Simulation summary

Within DFT-PBE, ordered Ta2W0.5Mo0.5C3 [P3m1, #156] is found to have a formation enthalpy of -0.38 eV/atom.
Within PBE+D4, tetradymite-type Sb2SeTe2 [R-3m] (+2.25% uniaxial strain along [11-20]) (remark: without LO-TO splitting) is found to have a top zone-centre optical mode of 178 cm^-1. As measured, unstrained Sb2SeTe2 (rhombohedral tetradymite-type, R-3m) has a highest zone-centre phonon of 168 cm⁻¹ (300 K, polarised micro-Raman).
YLaO3 [P-3m1, #164] ((0001) plane strained biaxially by +3.6%, remaining dimensions unchanged) was studied in HSE06@PBE, where its calculated E_gap equals 5.55 eV.
Within DFT-PBEsol, BaPbO3 [Imma] (+0.5% uniaxial strain along [100]) (remark: doubtful: the gap is so narrow that the bands may be inverted) is found to have a hole effective mass (harmonic mean over directions) of 1.622 m₀.
Ge4SnSiN8 [R3m] (-0.5% biaxial strain in the (0001) plane) was studied in DFT (r2SCAN), where its average volume per atom equals 10.1 A^3/atom.
HgRh2Ag4Si [R3m, #160] was studied in PET-OMAD-S (machine-learned potential), where its elastic stiffness constant C44 equals 20.60 GPa.
Within RPBE, a sheet of WMoSe3Te is found to have an electron effective mass of 0.49 m₀.
AlBN2 [Amm2] (at 1.5 GPa) was studied in hybrid DFT (HSE06), where its calculated E_g (direct) equals 4.078 eV.
Within DFT-PBE, Zr2CN [R-3m] is found to have an a of 3.292 angstrom, a unit-cell parameter c of 16.13 angstrom, a D_calc of 6.860 g/cm³ and an average nearest-neighbor distance of 2.324 angstrom.
Within SevenNet-0 (machine-learned potential), ZrSiO4 [P63mc] (+1% biaxial strain in the (0001) plane) is found to have an average volume per atom of 24.2 A^3/atom. Measurements on unstrained ZrSiO4 (I41/amd) find a volume of 10.90 Å³/atom (diffraction).
Within PET-OMAD-S+D3(BJ) (machine-learned potential), HgZnSTe [P3m1] is found to have an average volume per atom of 25.4 A^3/atom.
ordered Sc0.5In0.25Al0.25N [R-3m, #166] (uniaxial strain ε = -1% along [0001]) was studied in DFT-PBEsol, where its average volume per atom equals 10.8 A^3/atom.
Within PBE+D3(BJ), FeNbSe4 [Cm] (+0.5% biaxial strain in the (100) plane) is found to have a maximum first-shell bond length around iron of 2.434 angstrom and a (100) out-of-plane strain of -0.367 %.
Within DFT-PBE, TaTl3Se4 [I-43m, #217] (remark: without LO-TO splitting) is found to have a top zone-centre optical mode of 265 cm^-1.
Within DFT-PBEsol, PdPtIr2Si4 [Pm, #6] (biaxial ε_∥ = -2.4%, (001) plane) is found to have an average volume per atom of 14.0 A^3/atom.
Al2CuO4 spinel was studied in WC (remark: doubtful: a missing or small moment may come from starting with too little spin, or none), where its total magnetic moment per atom equals 0.00 μB per atom.
Within PBE+D3(BJ), ordered GaTe0.125Se0.875 [P3m1, #156] (uniaxial strain ε = +1% along [11-20]) is found to have an average transverse strain of -0.230 %.
ordered Mg0.75Zn0.25O [P4/mmm, #123] was studied in DFT-PBEsol, where its E − E(R-3m) equals -4.17 meV per atom.
A nanosheet of VMoS4 (uniaxially strained in-plane by -1%, normal to a shortest lattice vector) was studied in DFT (r2SCAN), where its vacuum work function equals 6.11 eV.
Within MACE-MPA-0 (machine-learned potential), Li5SbO [F-43m, #216] is found to have a lowest optical-branch frequency at the BZ center (negative for an imaginary mode) of -50.71 cm^-1.
NbPb2LaO6 [Amm2, #38] was studied in DFT-PBEsol (remark: doubtful), where its hole effective mass (harmonic mean over directions) equals 0.912 m₀.
Within DFT (LDA), Mo2TaSc [P2/m, #10] (biaxial ε_∥ = -1%, (001) plane) is found to have an average DOS within approximately ±0.2 eV of the Fermi level of 0.949 states/eV per atom and an average Fermi velocity of 4.197 10⁵ m/s.
Mo3Co [P4/mmm] (on the lattice of Fe3Co) was studied in DFT-PBEsol, where its total magnetic moment per atom equals 0.22 μB per atom.
ordered Hf0.25Zr0.25Ti0.5Ge0.5Si1.5 [C2, #5] was studied in DFT (r2SCAN), where its average DOS within approximately ±0.4 eV of the Fermi level equals 0.333 states/eV per atom.